Computed values

orthorhombic ordered Na0.25Li0.75C in Pmm2, #25 by DFT-PBE => energy relative to the composition-weighted average of LiC and NaC in their Immm forms 42.04 meV atom⁻¹
Ti3AlN in Pm-3m by LAK => volume per atom 14.3 A^3/atom
rhombohedral CuMn(10-10) surface in R-3m, #166, thickness t = 5.6 Å by DFT-PBEsol (remark: doubtful) => nearest-neighbor distance averaged over all atoms 2.345 Å, film thickness (nucleus to nucleus) 4.607 Å, shortest interatomic distance d_min 2.178 Å
cubic In5Ta3 in Im-3m, #229 by DFT-r2SCAN => average DOS within approximately ±0.4 eV of the Fermi level 0.777 states/eV per atom
wurtzite GaP in P6_3mc, #186 by DFT (LDA) => calculated band gap 1.20 eV; vs experiment: GaP (P63mc): band gap = 2.19 eV (nanostructure, film, 10 K, photoluminescence excitation)
2H-SnS2 in P-3m1, sheet, 2 layers by SevenNet-0+D3(BJ) (machine-learned potential) => cleavage energy 0.29 J m⁻²
alpha-CsHF2, cesium-site barium, on 1 of 8 sublattice sites by DFT-PBEsol (remark: doubtful: it includes the strain energy of another functional's geometry) => substitutional energy 0.75 eV
orthorhombic ordered Ga0.4Al0.6Sb(100) surface in Imm2, #44, thickness t = 4.4 Å by PET-OMat-S (machine-learned potential) => specific surface energy 0.43 J m⁻²